* MnBa3Sb2O6 in P-3m1, No. 164: PBEsol net moment 0.36 μB/atom
* wurtzite CdTe in P63mc, +3% shear strain between [0001] and [11-20]: HSE06 mean electron mass 0.10 m_e; vs lab value: unstrained CdTe (zincblende, F-43m): electron mass = 0.1 m_e (300 K)
* CuMn2IO6 in R3: r2SCAN density 5.742 g/cm³, mean distance to the nearest neighbour 1.967 Å, lattice constant a 5.319 Å, lattice constant c 14.04 Å, mean distance from the Mn site to its 6 nearest neighbours 2.041 Å
* Bi3CoMn in Cmmm, No. 65: r2SCAN net moment 0.88 μB/atom
* Co3Fe in P-6m2, No. 187: WC density of states within about 0.2 eV of the Fermi level 1.168 states/eV per atom, mean Fermi velocity 2.505 10⁵ m/s, spin polarisation near the Fermi level -28.72 %, largest spin moment on one atom 2.123 μB
* Ba2BiTaO6 in R-3, at 6 GPa: PBEsol volume 15.0 Å³/atom
* Ir2RhAl4 in R-3m: HSE06 density of states within about 0.2 eV of the Fermi level 0.359 states/eV per atom
* Al2Fe2Si in P-3m1, No. 164: r2SCAN energy of formation -0.11 eV/atom
* cubic Laves phase Cr2Ti: r2SCAN volume 13.1 Å³/atom; vs lab value: Cr2Ti (P63/mmc): volume = 14.05 Å³/atom (diffraction)
* HRhS2 in Pmn21, No. 31, -0.8% (010) biaxial strain: sX-LDA (remark: doubtful: the k-points may have missed a band edge, or a crossing of bands) theoretical band gap 1.39 eV
* AlIn3GaN5 in Imm2, No. 44: SevenNet-l3i5 (machine-learned potential) (remark: without LO-TO splitting) top optical phonon 653 cm-1
* Li3SbS3 in R-3, -1% biaxial strain in the (0001) plane: PBEsol volume 19.5 Å³/atom
* Nb2V9 in C2/m, No. 12, P = 9 GPa: PBEsol density of states within about 0.4 eV of the Fermi level 1.492 states/eV per atom
* wolframite-type MoNiO4, -3% (001) biaxial strain: SevenNet-l3i5 (machine-learned potential) volume 10.7 Å³/atom
* Ni2Ir5Si2Ge2 in P3m1, No. 156: revTPSS density of states within about 0.4 eV of the Fermi level 0.714 states/eV per atom
* Au4Zr in I4/m, No. 87, -1% (001) biaxial strain: HSEsol+SOC volume 17.2 Å³/atom